First-principles data

In$_{3}$BAsSb$_{3}$ in R3m | r2SCAN meta-GGA | DOS within ~0.2 eV of E$_{F}$ 0.068 states/eV per atom
K$_{3}$CsH$_{4}$O$_{4}$ in P1 | DFT (PBEsol) (remark: doubtful: it relaxed to a cell whose proportions differ from the given one's by over 8%) | compression modulus 26 GPa
CsAlTe2 in C2/c | r2SCAN meta-GGA | calculated density 4.091 g/cc | nearest-neighbor distance averaged over all atoms 2.976 Å | lattice constant a 8.319 Å | lattice constant b 13.47 Å | cell length c 6.570 Å | ∠(a, c) of the conventional cell 113.7 degrees
RhOsFeGe in F-43m | MS-PBEl | average volume per atom 13.4 Å³/atom
Au$_{2}$P$_{2}$Se$_{3}$O in Cm | r²SCAN+D3(BJ) (remark: without LO-TO splitting) | highest Γ-point phonon frequency 959 cm^-1
GaCuBeS$_{3}$ in Cm | revPBE0+SOC | average volume per atom 17.6 Å³/atom
Mo$_{2}$W$_{4}$HfTa in P-4m2 | DFT (PBEsol) | formation energy per atom -0.07 eV per atom
GaInSc$_{2}$N$_{4}$ in Cmmm | HSE06 hybrid DFT | calculated direct band gap 1.705 eV
Sc$_{2}$CaSrP$_{2}$O$_{2}$ in Pm | HSE06 hybrid DFT (remark: doubtful: the cell and its end members may not have kept one structure) | ΔH$_{mix}$ relative to SrScPO (Pmc21) and CaScPO (Pmc21) 24.77 meV atom⁻¹
Sb$_{3}$GaSe$_{2}$S$_{2}$Te$_{2}$ in Cm | rVV10 (remark: doubtful) | effective mass of electrons 0.26 m_e
RbNaSe in P4/nmm | SCAN | average volume per atom 33.7 Å³/atom
HgPd$_{7}$ in Fm-3m | mBEEF | DOS within ~0.2 eV of E$_{F}$ 1.442 states/eV per atom
MgScPtCu in F-43m | DFT-LDA | DOS within ~0.2 eV of E$_{F}$ 0.559 states/eV per atom | mean Fermi velocity ⟨v$_{F}$⟩ 6.181 10⁵ m/s
Ca$_{3}$NBi in P6$_{3}$/mmc | MACE-MPA-0 (machine-learned potential) | average volume per atom 25.6 Å³/atom [measured: Ca3NBi (Pm-3m): volume = 23.36 Å³/atom (diffraction)]
Bi$_{4}$Rh$_{4}$Se$_{3}$S in R3 | DFT (PBEsol) | calculated bandgap 0.23 eV
Heusler Co2MnGa in Fm-3m | PET-OMat-S (machine-learned potential) | softest optical mode frequency at q = 0 (negative if unstable) 225.1 cm^-1
L12 InNi$_{3}$, uniaxially strained by -1.2% along [001] | AM05 | calculated bandgap 0.00 eV [measured: unstrained InNi3 (P63/mmc): band gap = 0 eV (a metal, no gap)]
BeZnSe2 in Cm | PET-MAD-S 1.6+D3(BJ) (machine-learned potential) | formation energy per atom -0.89 eV per atom
In$_{2}$Ga$_{3}$As$_{4}$Bi in I-4m2 | optB88-vdW | DOS within ~0.2 eV of E$_{F}$ 0.098 states/eV per atom
BVO4 in I41/amd | DFT-LDA | Θ$_{D}$ (elastic) 1075 K
NbRb$_{2}$CsSe$_{3}$Te in Cm, uniaxial strain ∥ [010]: +3%, transverse dimensions constant | DFT (PBEsol) | calculated bandgap 1.82 eV
Rb2SeI4 in I4/mmm, on the lattice of K2SeI4 | r2SCAN meta-GGA (remark: without LO-TO splitting) | highest Γ-point phonon frequency 142 cm^-1
GaPtNiCa$_{2}$ in Imm2, at 6 GPa | MS-PBEl | DOS within ~0.2 eV of E$_{F}$ 0.474 states/eV per atom
W2RuIr in I4/mmm | HSE06 hybrid DFT | formation energy per atom -0.15 eV per atom